Calculated properties

When orthorhombic Mn2VCo4Ga [Amm2] is calculated with PBEsol (remark: doubtful: it relaxed to a cell whose proportions differ from the given one's by over 8%), the calculated band gap is 0.00 eV.
We ran r2SCAN+SOC on the (001) surface of Sc2TiNbGe2 [P-4m2] (7.3 Å film) and found that its electron work function is 2.69 eV.
When a neutral P vacancy defect (Va_P) (next to 3 Ti and 3 V) in trigonal TiV3C2P2 [P3m1] (32-atom cell) is calculated with r2SCAN, the average outward movement of the atoms coordinating the defect site is 0.045 Å and the largest displacement of a host atom is 0.079 Å.
When tetragonal ordered In0.5Al0.5Bi(110) surface [I-42d] (7.0 Å film) is calculated with HSE06, the calculated minimum direct band gap is 0.793 eV.
When D1a WNi4 is calculated with SevenNet-l3i5 (machine-learned potential), the average volume per atom is 11.7 Å³/atom. In experiments on WNi4 (I4/m), the volume is 11.67 Å³/atom (diffraction).
We ran PBEsol on Ni2HfGe2 [I4/mmm] and found that its density of electronic states g(E) within roughly 0.4 eV on either side of the Fermi level is 0.607 states/eV per atom.
We ran HSE06 on tetragonal Y3Cu [P4/mmm] and found that its density of electronic states g(E) within roughly 0.2 eV on either side of the Fermi level is 1.131 states/eV per atom and its average band velocity magnitude at E_F is 2.768 10⁵ m/s.
We ran HSE06 on trigonal CaTlSbCl6(11-20) surface [P312] (10.5 Å film) and found that its average nearest-neighbor distance ⟨d_NN⟩ is 2.636 Å, its slab thickness d between the centres of the outermost atoms is 9.764 Å and its min. internuclear distance is 2.445 Å.
We ran WC on a neutral Au vacancy (next to 2 Au and 6 Sn) in Au2InSn3 [P-6m2] (36-atom cell, from the pure elements) (remark: doubtful: it includes the strain energy of another functional's geometry) and found that its formation energy E_f is 0.64 eV.
We ran r2SCAN on Ge substituting for In (site 1 of 3) in In3BAs2Sb2 [P1] (1 in 12) (remark: doubtful) and found that its energy of substitution is 1.33 eV.
When a Sn dopant on a Sb site (Sn_Sb) in orthorhombic K4Cu2SbBi [Amm2] (1 in 4) is calculated with mBEEF (remark: doubtful: it includes the strain energy of another functional's geometry), the energy of substitution is 1.50 eV.
We ran LDA on Ir substituting for Pt in L12 Pt3In [Pm-3m] (1 in 24) (remark: doubtful: it includes the strain energy of another functional's geometry) and found that its energy of substitution is 0.85 eV.
When a C dopant on a B site (C_B) in a sheet of boron monoselenide (1 in 32) is calculated with r2SCAN, the calculated largest spacing between adjacent energy levels near the Fermi level is 1.917 eV and the calculated electronic gap between occupied and empty levels is 0.240 eV.
We ran HSE06 on monoclinic Mg2Zn2Te3Se [Pm] and found that its average volume per atom is 29.5 Å³/atom.
When the (110) surface of Sc5Ru4Au [P4/mmm] (9.1 Å film) is calculated with r2SCAN, the electron work function is 4.02 eV.
When a Cu dopant on a Mo site (Cu_Mo) in trigonal dimolybdenum carbide [P-31m] (1 in 18) is calculated with PET-MAD-S 1.6 (machine-learned potential), the energy of substitution is 1.72 eV.